C4H14F5N2Sc (Ibam): theory against experiment

Volume
- calculated, r²SCAN+rVV10: 8.13 Å³/atom
- experiment: 8.46 Å³/atom (93 K, diffraction)